DFT results

TaNb3Cr3 in P6mm by HISS -> mean atomic volume 15.1 Å3/atom
Pb2TeSe in Pmmm by DFT-LDA -> mean atomic volume 29.6 Å3/atom
Ca2MnBiO6 in C2/m by r²SCAN -> mean atomic volume 12.5 Å3/atom
chalcopyrite MgSnAs2 in I-42d by r²SCAN -> mean atomic volume 27.6 Å3/atom
orthorhombic In₂GaP₂Sb in Imm2, no. 44 by GGA-PBEsol -> mean atomic volume 26.2 Å3/atom
orthorhombic TiVO₄ in Pmc2₁, no. 26 by r²SCAN -> mean atomic volume 16.0 Å3/atom
hexagonal La₃Pt₂NiIn₃ in P6̄2m, no. 189 by r2SCAN+rVV10 -> mean atomic volume 23.1 Å3/atom
hexagonal Cr₂WMoN₄ in P6̄m2, no. 187 by r²SCAN -> mean atomic volume 9.2 Å3/atom
trigonal Ti₆NO in P3̄1c, no. 163 by GGA-PBEsol -> mean atomic volume 13.3 Å3/atom
Rb3K2LiBi2 in R-3m by GGA-PBEsol -> mean atomic volume 40.7 Å3/atom
Ti2WGe2 in P4/mbm by GGA-PBEsol -> mean atomic volume 15.2 Å3/atom
YbZnSn in P63mc by GGA-PBEsol -> mean atomic volume 21.9 Å3/atom [expt.: volume = 23.32 Å³/atom (diffraction)]
monoclinic ThSe₂Cl₂ in C2/m, no. 12 by r2SCAN+D3(BJ) -> mean atomic volume 29.6 Å3/atom
monoclinic TiZr₄In in P2/m, no. 10 by GGA-PBEsol -> mean atomic volume 21.0 Å3/atom
trigonal LaAuAsH in P3m1, no. 156 by PBEsol+D3(BJ) -> mean atomic volume 17.3 Å3/atom
monoclinic CsAgS₃ in C2/c, no. 15 by DFT-LDA -> mean atomic volume 25.0 Å3/atom